Simulation summary

Calculations on the (11-20) facet of sodium magnesium copper fluoride (NaMgCuF6) [No. 149] (5.1 Å film) with HISS (remark: doubtful: the run may have ended in a false, metastable or unconverged electronic or spin state) yield a theoretical smallest direct gap of 3.346 eV and a largest spin moment on one atom of 0.075 μB.

With DFT-r2SCAN, we obtain for the (11-20) facet of calcium zinc germanide (CaZnGe) [No. 194] (8.5 Å film) a theoretical smallest direct gap of 0.361 eV.

Calculations on a (10-10)-oriented CsIBr2 surface [No. 166] (11.1 Å film) with DFT-HSE06 yield a theoretical smallest direct gap of 3.002 eV.

With HSE12, we obtain for the (001) facet of barium silver indium phosphide (BaAgInP2) [No. 12] (9.1 Å film) a theoretical smallest direct gap of 1.198 eV.

With DFT-PBEsol, we obtain for a (11-20)-oriented Cd2MgSTe2 surface [No. 156] (11.0 Å film) a theoretical smallest direct gap of 1.518 eV.

Calculations on a two-dimensional (2D) nanosheet of indium gallium telluride (InGa2Te3) [No. 8] (1 layer) with HSE06+D3(BJ) yield a theoretical smallest direct gap of 2.120 eV and a hole mass (harmonic mean over directions) of 0.338 m_e.

With DFT-r2SCAN, we obtain for the (001) surface of La2WN4 [Fddd] (16.4 Å film) a theoretical smallest direct gap of 1.596 eV.

Calculations on a two-dimensional (2D) nanosheet of hafnium zirconium titanium selenide (Hf2ZrTiSe8) [No. 12] (1 layer) with DFT (LDA) (remark: doubtful: the gap is so narrow that the bands may be crossed or inverted) yield a theoretical smallest direct gap of 0.055 eV.

With DFT-HSE06, we obtain for the (100) surface of Sn2GeSi [Ama2] (8.5 Å film, hydrogen-capped) a theoretical smallest direct gap of 1.593 eV.

Calculations on the (11-20) facet of magnesium mercury zinc telluride (Mg2HgZnTe4) [No. 156] (9.0 Å film) with DFT-HSE06 yield a theoretical smallest direct gap of 2.421 eV.

Calculations on a (11-20)-oriented CdGeTeO6 surface [No. 149] (10.1 Å film) with HISS yield a theoretical smallest direct gap of 3.357 eV.

With DFT-HSE06, we obtain for a (100)-oriented Sn2Pb2S3Te surface [No. 2] (6.9 Å film) (remark: doubtful: the cells may differ in a second way, such as a distortion that only some of them made, so their differences needn't come from the stated change) a theoretical smallest direct gap of 0.266 eV.

Calculations on magnesium beryllium cadmium telluride (MgBeCd2Te4) [No. 8] with DFT-PBEsol yield a theoretical smallest direct gap of 1.352 eV.

With HISS, we obtain for the (001) surface of Ge2Si5 [C2/m] (17.6 Å film, hydrogen-capped) a theoretical smallest direct gap of 1.807 eV.

With DFT-HSE06, we obtain for the (100) facet of indium gallium nitride (In4GaN5) [No. 44] (6.9 Å film) a theoretical smallest direct gap of 1.568 eV. As measured, Ga0.2In0.8N (alloy, P63mc) has a band gap of 0.98 eV (film, 10 K, photoluminescence).

With DFT-r2SCAN, we obtain for the (100) surface of InPS2Se2 [C2] (5.9 Å film) a theoretical smallest direct gap of 1.545 eV.

Calculations on the (10-10) facet of lithium gold hydride (LiAuH2) [No. 166] (9.1 Å film) with mBEEF yield a theoretical smallest direct gap of 0.606 eV.

Calculations on calcium lanthanum thorium nitride (CaLa2ThN4) [No. 139] with HSEsol yield a theoretical smallest direct gap of 1.057 eV.

Calculations on a two-dimensional (2D) nanosheet of PtSn4S8Se2 [No. 8] (2 layers) with OFR2 yield a theoretical smallest direct gap of 1.342 eV.

With DFT-HSE06, we obtain for the (010) surface of Cd2ZnS2Te [Cm] (4.1 Å film) a theoretical smallest direct gap of 3.169 eV.

Calculations on the (101) surface of MgZrN2 [I41/amd] (8.0 Å film) with r²SCAN+SOC yield a theoretical smallest direct gap of 2.038 eV.

Calculations on ScPS4 [No. 2] with HISS yield a theoretical smallest direct gap of 3.492 eV and a hole mass (harmonic mean over directions) of 1.258 m_e.

Calculations on the (010) facet of barium calcium uranium oxide (Ba2CaUO6) [No. 14] (9.1 Å film) with DFT-HSE06 yield a theoretical smallest direct gap of 3.398 eV.

With HISS, we obtain for a (11-20)-oriented In4P3As surface [No. 156] (10.5 Å film) a theoretical smallest direct gap of 2.133 eV.